{"compound": "CsPtTl4", "space_group": "Pmma", "method": "DFT-r2SCAN", "mean atomic volume [Å3/atom]": 32.0}
{"compound": "open-framework Si (Si24)", "space_group": "Cmcm", "lab value": "Si (Fd-3m): volume = 20.02 Å³/atom (300 K, diffraction)", "method": "DFT-r2SCAN", "mean atomic volume [Å3/atom]": 21.7}